DFT results

- PtAgCu3 [R3m]: GGA-PBEsol lowest Γ-point phonon frequency excluding acoustic modes (imaginary reported as negative) 50.05 cm^-1
- CdSe [P63/mmc]: r²SCAN crystal density 6.825 g/cm³, average nearest-neighbor distance 2.856 Å, length of lattice vector a 4.018 Å, unit cell dimension c 6.663 Å, average distance from the Cd site to its 6 nearest neighbors 2.856 Å [experiment: CdSe (P63mc): density 5.74 g/cm³ (300 K)]
- Pd [Fm-3m], +0.8% uniaxial strain along [111]: BLYP mean density of states in a window of roughly ±0.2 eV centred on E$_F$ 2.499 states/eV per atom, mean Fermi velocity ⟨v$_F$⟩ 2.532 10⁵ m/s, direction-averaged ω$_p$ 6.500 eV, in-plane Drude plasma frequency 6.537 eV, free-carrier plasma energy in the c direction 6.424 eV, direction-averaged ρλ 4.898 10⁻¹⁶ Ω m² [experiment: unstrained Pd (Fm-3m): plasma energy 6.5 eV (crystalline, Drude range up to 0.16 eV, damping 0.16 eV, optical), plasma energy 5.67 eV (from infrared Drude fit, optical), plasma energy 5.46 eV (Drude fit by eye to infrared optical constants)]
- Pr$_2$LiO$_3$H [No. 71]: GGA-PBEsol net spin moment 0.57 μB per atom
- MnCo2Ge [Fm-3m], -1.5% biaxial strain in the (001) plane: r²SCAN cell volume per atom 11.3 Å^3/atom
- CuAuCa$_2$P$_2$ [No. 187]: r²SCAN lowest Γ-point phonon frequency excluding acoustic modes (imaginary reported as negative) 74.88 cm^-1
- Cu$_2$ScCaSi$_2$ [No. 164]: DFT-LDA mean density of states in a window of roughly ±0.2 eV centred on E$_F$ 0.397 states/eV per atom
- In$_2$Zn$_2$MgO$_6$ [No. 160], +2% biaxial strain in the (11-20) plane, other dimensions held: HSE computed E$_g$ (direct) 2.567 eV
- Fe$_2$YSi$_2$ [No. 139]: SevenNet-l3i5 (machine-learned potential) cell volume per atom 15.0 Å^3/atom
- ZrTiAs [I4/mmm], at 10 GPa: GGA-PBEsol (remark: without LO-TO splitting) highest Γ-point phonon frequency 380 cm^-1
- ZrLiNaSe$_3$ [No. 12], +1.6% biaxial strain in the (001) plane: HSE cell volume per atom 22.9 Å^3/atom
- Sn$_3$AlC$_3$N [No. 6]: HSE computed band gap E$_g$ 1.83 eV